First-principles data

Compound; Space group; System; Functional; Remark; Result; experiment
GaAl3N4; P3m1; In substituting for Ga, 1 in 4; PW91; -; "calculated largest gap near EF 2.878 eV; calculated HOMO-LUMO gap 2.878 eV"; Al0.75Ga0.25N (alloy, wurtzite, P63mc): band gap 5.25 eV (film, 300 K, deep-UV photoluminescence)
W₂CuAl₅; Cmmm; Ni-for-Cu substitution (NiCu), biaxial ε∥ = +1.6% on (110), doping level 1/4; GGA-PBE; -; DOS within ~0.4 eV of EF 0.291 states/eV per atom; -
Pb₂MoWO₈; I4̄; -; GGA-PBEsol; -; bulk modulus B 75 GPa; -
ordered AlP₀.₅As₀.₅; R3m; neutral vacancy on the As sublattice (VAs), biaxially strained by +1.2% in the (0001) plane ({111} in cubic notation), cell of 28 atoms; GGA-PBEsol; -; "cell spin magnetic moment 1 μ_B; largest atomic spin magnetic moment 0.085 μ_B"; -
ordered InSe₀.₅S₀.₅; R3m; 2D sheet, 2-layer stack; PBE+D3(BJ); doubtful; ionization potential 6.02 eV; -
AlBN₂; -; C-for-N substitution (CN) (next to 2 B) in a sheet, on 1 of 16 sublattice sites; GGA-PBE; -; calculated largest gap near EF 2.080 eV; -
HfTe₅; Cmcm; 2D sheet, 2-layer stack; HSE; doubtful: the step to a band edge, which was taken from another method's bands, may not hold here; calculated band gap 0.17 eV; bulk HfTe5 (Cmcm): band gap 0.01 eV (single crystal, 4.2 K, magneto-infrared Landau level spectroscopy)
Cs₂Pt₃S₂Se₂; Fmm2; -; MACE-MPA-0+D3(BJ) (machine-learned potential); -; "isotropic shear modulus μ (Hill approximation) 6.63 GPa; modulus of elasticity (Hill average) 18.20 GPa"; -
Cd₃Hg₃S₅Se; P3m1; Ga-for-Hg substitution (GaHg) (site 2 of 3), on 1 of 9 sublattice sites; GGA-PBEsol; -; substitutional energy -0.73 eV; -
L10 PdAu (110); -; 10.0-Å-thick slab; DFT-LDA; -; surface energy γ 1.99 J m⁻²; -
InS (010); Pnnm; 10.7-Å-thick slab; r²SCAN; -; calculated band gap 0.00 eV; bulk InS (Pnnm): band gap 1.9 eV (single crystal, 300 K, optical measurements)
Cd₃Se₂S (100); Imm2; 4.3-Å-thick slab; r²SCAN; -; electron affinity 3.78 eV; -
In2Ga2AlP5; Cm; Mg substituting for In (site 1 of 2), 1 in 6; GGA-PBEsol; -; "unit cell dimension a 6.830 angstrom; lattice parameter b 3.952 angstrom; cell parameter along the c axis 16.52 angstrom; mean distance between the dopant and its 4 nearest neighbours 2.467 angstrom; relative change in volume per atom -0.622 %"; -
Ta₂Nb₄CN₂; C2; Pb-for-Nb substitution (PbNb) (site 1 of 2), 8.33% Pb-doped; GGA-PBE; -; DOS within ~0.4 eV of EF 0.428 states/eV per atom; -
Sr2TiSnO6; I4/m; (100) surface, 5.5 Å film; MACE-MPA-0 (machine-learned potential); -; surface energy γ 0.88 J m⁻²; -
InGaAl₂Sb₂As₂; Pm; -; PET-OMat-S (machine-learned potential); -; bulk modulus B 50 GPa; -
Sb; -; film, in (0001) orientation,, thickness ≈ 15 Å, As substituted for the outermost Sb; GGA-PBEsol; -; "average nearest-neighbor distance 2.864 angstrom; out-of-plane distance between the outermost atoms 12.17 angstrom; nearest-neighbour distance from a substitution site to the rest of the slab 2.803 angstrom"; -
NaSnN (112̄0); P6₃mc; 10.0-Å-thick slab; vdW-DF-C09; -; ionization potential 3.26 eV; -
Ti₂SiTe₆; C2/m; -; GGA-PBE; -; volume per atom 28.2 Å³/atom; -
BaHfSbBi (112̄0); R3m; 6.6-Å-thick slab; GGA-PBE; -; "average nearest-neighbor distance 3.035 angstrom; slab thickness between the outermost nuclei 5.272 angstrom; shortest interatomic distance 2.872 angstrom"; -
AuCu2AsSe2S2; Cmm2; -; LAK; -; DOS within ~0.4 eV of EF 0.486 states/eV per atom; -
CoPd₃; Pm3̄m; -; GGA-PBE; -; net magnetization 0.79 μB per atom; CoPd3 (phase not stated): saturation moment per atom 0.85 μB (extrapolated to 0 K and infinite field, magnetic induction)
cassiterite (SnO₂); -; neutral Li interstitial (Liᵢ), supercell of 24 atoms, under oxygen-rich conditions; MACE-MPA-0+D3(BJ) (machine-learned potential); -; defect formation energy -1.20 eV; -
MgInAlO₄; R3m; -; GGA-PBEsol; -; volume per atom 11.2 Å³/atom; -
cubic SrTiO₃; Pm3̄m; -; GGA-PBEsol; -; volume per atom 11.9 Å³/atom; volume 11.91 Å³/atom (diffraction)
Li₃SbTe₄; P4̄3m; neutral vacancy on the Li sublattice (VLi), periodic cell with 32 atoms; GGA-PBE; -; "mean outward relaxation of the nearest neighbours around the defect 0.131 angstrom; displacement d_max of the most displaced host atom 0.132 angstrom"; -
Ga4PAs3; R3m; Si substituting for Ga (site 4 of 4), under -0.5% of biaxial strain in the (0001) plane ({111} on the underlying cubic axes), 1 in 16; GGA-PBE; -; "unit cell dimension a 4.001 angstrom; cell parameter along the c axis 39.53 angstrom; mean distance between the dopant and its 4 nearest neighbours 2.394 angstrom; relative change in volume per atom 0.243 %"; -
Sr₂Cl₂BrI (112̄0); R3m; 9.6-Å-thick slab; PBE+D3; -; ionization potential 6.59 eV; -
W₃S₃TeSe₂; Cm; 2D sheet, number of layers: 1; r²SCAN+D3(BJ); -; cleavage energy 0.48 J m⁻²; -
MgYAg; P31m; neutral Ag-on-Y antisite, 27-atom cell; r²SCAN; -; DOS within ~0.4 eV of EF 0.746 states/eV per atom; -
ordered In₀.₅Ga₀.₅Sb (112̄0); P3m1; 8.9-Å-thick slab; HSE03; -; ionization potential 5.02 eV; -
Pb₂TiSnO₆; Amm2; neutral vacancy on the O sublattice (VO) (site 5 of 5), 30-atom supercell, referenced to the pure elements; MS2; doubtful: it includes the strain energy of another functional's geometry; defect formation energy 3.18 eV; -